r²SCAN+rVV10 predicts that SbPbF7 in No. 2 has a volume per atom of 13.5 A^3/atom.
PBEsol predicts that Ta3Si in No. 82 has a volume per atom of 16.6 A^3/atom.
MACE-MPA-0 (machine-learned potential) gives tetragonal TaRu (-0.5% equibiaxial strain in (100)) a volume per atom of 15.9 A^3/atom. In the lab, unstrained TaRu (P4/mmm) shows a volume of 15.37 Å³/atom (diffraction).
r²SCAN+rVV10 gives C26H10N4 in No. 2 (under an applied pressure of 6 GPa) (remark: doubtful: the cell isn't fully relaxed) a volume per atom of 8.5 A^3/atom. Experimentally, C26H10N4 (P-1) at ambient pressure has a volume of 12.45 Å³/atom (100 K, diffraction).